With PBEsol+SOC, we obtain for In3AlSb4 (P2/m) a calculated band gap of 0.0 eV. In the lab, unstrained WO3 (P6/mmm) shows a volume of 14.99 Å³/atom (diffraction). Calculations on hexagonal WO3 (P6/mmm) (+2% biaxial strain in the (11-20) plane) with HSE06 yield a volume of 15 Å³/atom. With LDA, we obtain for Pd7Fe (Fm-3m, cubic) (+2.25% biaxial strain parallel to (110)) an energy relative to the unstrained structure of 14.82 meV per atom and an average in-plane stress (σxx + σyy)/2 (tensile > 0) of 7.513 GPa. With HSE06, we obtain for ordered Cd0.25Zn0.75O (P-4m2, tetragonal) a spectral reflectance at 589 nm of 13.71 %, a n(589 nm) of 2.106, a k (589 nm) of 0.339, a n(193 nm) of 1.867 and a k (193 nm) of 0.354. Calculations on InAu2Ag6 (Immm, orthorhombic) (constrained to the Cu2Ag6In lattice) with HSE06 yield a DOS near EF (about ±0.2 eV) of 0.229 states/eV per atom. Calculations on UAg2O4 (I4/mmm, tetragonal) with PBEsol yield a CBM effective mass of 0.40 m₀. In experiments on ReSTe (F-43m), the volume is 21.19 Å³/atom (diffraction). Calculations on ReSTe (Cm) with rVV10 yield a volume of 22 Å³/atom. Calculations on ZrAl2SrO6 (R32, rhombohedral) with r2SCAN yield a calculated band gap of 4.0 eV. Calculations on Pb2Si5C5Sn2 (R3m, rhombohedral) (constrained to the Ge2Si5C5Sn2 lattice) with r2SCAN yield a DOS near EF (about ±0.4 eV) of 0.219 states/eV per atom. Calculations on Ni7W (P-6m2, hexagonal) with SOGGA11 yield a formation enthalpy of 0.0 eV/atom. Calculations on H4SnNI3 (R3, rhombohedral) with PBEsol+D3(BJ) yield a directionally averaged hole effective mass (harmonic mean) of 0.153 m₀. With OFR2, we obtain for PtTiTe4 (P2/m, monoclinic) a calculated band gap of 0.0 eV.